Calculated properties

DFT (LDA) gives substitutional lead on the tungsten site (Pb$_\text{W}$) in tungsten germanide WGe$_2$ (#139) (with 20% lead) an electronic density of states near the Fermi level (within about 0.4 eV) of 0.380 states/eV per atom.
DFT-r2SCAN predicts that substitutional chlorine on the sulfur site (Cl$_\text{S}$) (3-fold site) in barium lanthanum copper sulfide Ba$_2$LaCu$_5$S$_6$ (#12) (1 of 12 replaced) has a lattice parameter a of 14.04 Å, a cell parameter along the b axis of 4.135 Å, a cell length c of 10.31 Å, an average distance from the dopant site to its 3 nearest neighbors of 2.895 Å and a ΔV$_{atom}$/V$_{atom}$ of 2.471 %.
DFT-PBEsol predicts that substitutional niobium on the titanium site (Nb$_\text{Ti}$) in Ti$_2$CoPd intermetallic (#123) (1 of 16 replaced) has an electronic density of states near the Fermi level (within about 0.4 eV) of 1.117 states/eV per atom, a near-E$_F$ spin polarization of 3.88 %, a total magnetization of the cell of 2.385 Bohr magnetons and a largest local spin magnetic moment μ$_{spin}$ of 0.228 Bohr magnetons.
DFT-PBEsol predicts that ordered Hf$_{0.5}$Zr$_{0.5}$Si (#38) has an electronic density of states near the Fermi level (within about 0.4 eV) of 0.317 states/eV per atom.
DFT-r2SCAN gives neutral antisite nitrogen on the boron sublattice (N$_\text{B}$) in Ga$_3$BN$_2$As$_2$ (#8) (32-atom supercell, elemental reference states) a ΔE$_f$ of 4.12 eV.
DFT-r2SCAN predicts that the (11-20) surface plane of FeCo$_3$Pd$_2$ intermetallic (#156) (5.2 Å slab) has a magnetization M of 1.56 μB per atom.
r²SCAN+SOC gives a neutral carbon interstitial (C$_\text{i}$) in V$_2$Pt$_3$ intermetallic (#139) (25-atom supercell) an electronic density of states near the Fermi level (within about 0.4 eV) of 0.745 states/eV per atom.
DFT (LDA) gives the (001) surface plane of barite-type TlO$_4$Cl (11.2 Å slab) an ionization potential of 7.44 eV.
HISS predicts that substitutional iodine on the selenium site (I$_\text{Se}$) in 1T-VSe$_2$ (#164) (1 of 18 replaced) has a total magnetization of the cell of 11.05 Bohr magnetons and a largest local spin magnetic moment μ$_{spin}$ of 1.945 Bohr magnetons.
BEEF-vdW gives the (001) surface plane of MgSc$_3$In intermetallic (#63) (9.3 Å slab) an electronic density of states near the Fermi level (within about 0.2 eV) of 1.363 states/eV per atom.
PBEsol+DMFT gives Fe$_4$Ca$_4$P$_4$C$_3$N (#107) a largest paramagnetic-state d-shell local moment at long times of 0.797 Bohr magnetons, a largest instantaneous d-shell magnetic moment of 1.857 Bohr magnetons and a mass enhancement m*/m of 1.936.
DFT-r2SCAN predicts that a neutral Ba interstitial in BaAlGeF (P4/nmm) (32-atom cell, from the pure elements) (remark: doubtful) has a ΔE$_f$ of 3.31 eV.
DFT-r2SCAN gives a neutral Sb-on-S antisite in Sc4Sb2PS (P2/m) (32-atom cell) a mean radial shift ⟨Δr⟩ of the defect's first neighbours (negative if inward) of 0.118 Å and a maximum displacement of a host atom from its unrelaxed position of 0.129 Å.
BEEF-vdW gives TiW$_5$AlCu intermetallic (#25) an electronic density of states near the Fermi level (within about 0.4 eV) of 0.897 states/eV per atom.
DFT-HSE06 predicts that MnFeCoNi intermetallic (#119) has a computed bandgap energy of 0.00 eV.
PET-MAD-S 1.6 (machine-learned potential) gives Nb substituting for W in Zr2WMo3 (R-3m) (1 in 4) a substitution energy E$_{sub}$ of 0.04 eV.
DFT (LDA) gives a sheet of ZnS2C2O6F6 (R-3) (1 layer) a CBM effective mass of 1.49 m₀.
r²SCAN+SOC gives neutral antisite niobium on the tantalum sublattice (Nb$_\text{Ta}$) (14-fold site) in ordered Ta$_{1.5}$Nb$_{0.5}$Mo (#123) (24-atom supercell, elemental reference states) (remark: doubtful: it includes the strain energy of another functional's geometry) a ΔE$_f$ of 0.06 eV.
PET-MAD-S 1.6 (machine-learned potential) predicts that Mg substituting for In in InGa4AlP6 (C2) (1 in 4) has a substitution energy E$_{sub}$ of -0.17 eV.
DFT-r2SCAN gives SrZn$_2$Al$_5$ intermetallic (#71) a formation enthalpy of -0.18 eV atom⁻¹.
DFT-r2SCAN gives the (100) surface plane of MoRu$_4$Al$_3$ intermetallic (#139) (6.4 Å slab) an electronic density of states near the Fermi level (within about 0.2 eV) of 0.827 states/eV per atom.
HSEsol predicts that the (100) surface plane of mercury sulfide HgS (#31) (15.3 Å slab) has an EA of 4.43 eV.
DFT-r2SCAN predicts that the iron boride Fe$_2$B (#140) (remark: doubtful) has a volume per atom of 9.1 Å^3/atom. When it is measured, the volume is 9.24 Å³/atom (diffraction).
r²SCAN-L gives a neutral Mo-on-Mn antisite in MoMnIr2 (P4/mmm) (32-atom cell) (remark: doubtful) an electronic density of states near the Fermi level (within about 0.4 eV) of 0.663 states/eV per atom, a near-E$_F$ spin polarization of -7.30 %, a total magnetization of the cell of 9.159 Bohr magnetons and a largest local spin magnetic moment μ$_{spin}$ of 2.190 Bohr magnetons.
DFT-r2SCAN predicts that the (101) surface plane of Mg$_4$FeRh$_5$ intermetallic (#123) (9.0 Å slab) has a magnetization M of 0.55 μB per atom.
DFT-r2SCAN predicts that substitutional iron on the ruthenium site (Fe$_\text{Ru}$) in Mg$_2$RuPt$_9$ intermetallic (#123) (1 of 4 replaced) (remark: doubtful: the cells may be in different spin or electronic states, so their differences needn't come from the stated change) has an electronic density of states near the Fermi level (within about 0.4 eV) of 0.768 states/eV per atom and a total magnetization of the cell of 8.75 Bohr magnetons.
DFT-r2SCAN predicts that the nickel arsenide Ni$_5$As$_2$ (#72) has a volume per atom of 11.7 Å^3/atom. Experimentally, Ni5As2 (P63cm) has a volume of 11.98 Å³/atom (diffraction).
PBEsol+DMFT predicts that the (10-10) surface plane of molybdenum chromium ruthenium nitride Mo$_2$CrRuN$_4$ (#164) (9.7 Å slab) has a largest paramagnetic-state d-shell local moment at long times of 1.020 Bohr magnetons, a largest instantaneous d-shell magnetic moment of 2.169 Bohr magnetons and a mass enhancement m*/m of 1.523.
HSE12 gives the (100) surface of YCuO3 (Pnma) (9.3 Å film) a computed bandgap energy of 2.18 eV.
DFT-HSE06 predicts that the (11-20) surface plane of platinum iron oxide PtFeO$_2$ (#166) (4.2 Å slab) (remark: doubtful: the run may have ended in a false, metastable or unconverged electronic or spin state) has a work function of 4.73 eV.
DFT-PBEsol predicts that substitutional lanthanum on the barium site (La$_\text{Ba}$) in BaSrCa$_2$Cu intermetallic (#10) (1 of 6 replaced) has an electronic density of states near the Fermi level (within about 0.4 eV) of 1.097 states/eV per atom.
PBEsol+DMFT predicts that neutral antisite aluminum on the germanium sublattice (Al$_\text{Ge}$) in cobalt aluminum germanide Co$_6$AlGe (#123) (32-atom supercell) has a largest paramagnetic-state d-shell local moment at long times of 1.653 Bohr magnetons and a largest instantaneous d-shell magnetic moment of 1.885 Bohr magnetons.